Computed values

With r²SCAN+D3(BJ)-ATM, we obtain for tetragonal InGaAsP (space group P-4m2, no. 115) (+0.75% uniaxial strain along [001]) a computed minimum direct band gap of 0.868 eV.
Calculations on trigonal MgCdS2 (space group P3m1, no. 156) with DFT-HSE06 yield a computed minimum direct band gap of 2.865 eV.
Calculations on triclinic In2GaAlSb2P2 (space group P1, no. 1) with LC-ωPBE yield a computed minimum direct band gap of 5.610 eV.
With B3PW91, we obtain for tetragonal In5GaSb6 (space group P-4m2, no. 115) (remark: doubtful: the run may have ended in a false, metastable or unconverged electronic or spin state) a computed minimum direct band gap of 0.243 eV.
With GW (G₀W₀@r²SCAN), we obtain for orthorhombic lanthanum sulfochloride (space group Pnma, no. 62) a computed minimum direct band gap of 3.229 eV.
With TPSSh, we obtain for BeCdSi2As4 (space group I-4) (-2.25% uniaxial strain along [001]) a computed minimum direct band gap of 1.774 eV, an E_strained − E_unstrained of 2.670 meV/atom and an axial stress under uniaxial loading (tensile positive) of -1.693 GPa.
Calculations on orthorhombic Al3BPAsSb2 (space group Amm2, no. 38) with HISS yield a computed minimum direct band gap of 0.364 eV and a hole effective mass (harmonic mean over directions) of 0.202 m_0.
Calculations on orthorhombic Hf2SnTiO8 (space group Cmm2, no. 35) with DD-RSH-CAM yield a computed minimum direct band gap of 5.364 eV.
Calculations on trigonal Al3AsSb2 (space group P3m1, no. 156) (at 2 GPa) with r²SCAN0 yield a computed minimum direct band gap of 2.006 eV.
Calculations on cubic NaLiO (space group F-43m, no. 216) with rSCAN yield a computed minimum direct band gap of 3.672 eV.
With DFT-HSE06, we obtain for orthorhombic PbZnS2 (space group Pmn2_1, no. 31) (at 1 GPa) a computed minimum direct band gap of 1.779 eV.
With DFT-r2SCAN, we obtain for rhombohedral Ge3Si2 (space group R-3m, no. 166) (+1.5% biaxial strain in the (0001) plane) a computed minimum direct band gap of 0.681 eV.
Calculations on AlVO4 (space group F-43m) (at 1.5 GPa) with DFT (LDA) yield a computed minimum direct band gap of 3.728 eV.
With MS2, we obtain for rhombohedral Cs3TlF4 (space group R3m, no. 160) (-1% biaxial strain in the (0001) plane) a computed minimum direct band gap of 4.685 eV.
Calculations on orthorhombic MgZn2O3 (space group Pmm2, no. 25) with DFT-HSE06 yield a computed minimum direct band gap of 3.079 eV. As measured, MgZn2O3 (alloy, P63mc) has a band gap of 3.99 eV (film, optical transmission).
With TPSSh, we obtain for Cs2NaInH6 (space group Fm-3m) a computed minimum direct band gap of 2.704 eV.